Calculated properties

PBEsol, at 300 K with vibrations run on PuCr2B6 in Immm finished: volume at 300 K with vibrations by PBEsol = 8.94 Å³ per atom
PBEsol, at 300 K with vibrations run on HoCu2In in Fm-3m finished: volume at 300 K with vibrations by PBEsol = 17.44 Å³ per atom; vs experimental value: volume 17.77 Å³/atom (diffraction)
PBEsol, at 300 K with vibrations run on Y3Os in Pnma finished: volume at 300 K with vibrations by PBEsol = 25.98 Å³ per atom
PBEsol, at 300 K with vibrations run on LaAl2Si2 in P-3m1 finished: volume at 300 K with vibrations by PBEsol = 21.49 Å³ per atom
PBEsol, at 300 K with vibrations run on Li2AgCl3 in P-3m1 finished: volume at 300 K with vibrations by PBEsol = 18.50 Å³ per atom
PBEsol, at 300 K with vibrations run on Ta2CrB2 in P4/mbm finished: volume at 300 K with vibrations by PBEsol = 11.21 Å³ per atom
PBEsol, at 300 K with vibrations run on La3Po4 in I-43d finished: volume at 300 K with vibrations by PBEsol = 33.84 Å³ per atom
PBEsol, at 300 K with vibrations run on ω-Zr in P6/mmm finished: volume at 300 K with vibrations by PBEsol = 22.35 Å³ per atom; vs experimental value: Zr (Im-3m): volume 23.72 Å³/atom (diffraction)
PBEsol, at 300 K with vibrations run on LiAg in Pnma finished: volume at 300 K with vibrations by PBEsol = 16.08 Å³ per atom; vs experimental value: LiAg (Pm-3m): volume 15.90 Å³/atom (diffraction)
PBEsol, at 300 K with vibrations run on EuNbN2 in R-3m finished: volume at 300 K with vibrations by PBEsol = 12.53 Å³ per atom
PBEsol, at 300 K with vibrations run on BaAu4Cd2 in I4/mmm finished: volume at 300 K with vibrations by PBEsol = 21.59 Å³ per atom
PBEsol, at 300 K with vibrations run on rocksalt LaO in Fm-3m finished: volume at 300 K with vibrations by PBEsol = 16.71 Å³ per atom
PBEsol, at 300 K with vibrations run on Tl3Pb in Pm-3m finished: volume at 300 K with vibrations by PBEsol = 29.50 Å³ per atom
PBEsol, at 300 K with vibrations run on ScReAl in Imma finished: volume at 300 K with vibrations by PBEsol = 16.99 Å³ per atom
PBEsol, at 300 K with vibrations run on hexagonal C40 TiSi2 finished: volume at 300 K with vibrations by PBEsol = 13.97 Å³ per atom; vs experimental value: TiSi2 (Fddd): volume 14.14 Å³/atom (diffraction)
PBEsol, at 300 K with vibrations run on Dy2AlSi2 in Immm finished: volume at 300 K with vibrations by PBEsol = 19.92 Å³ per atom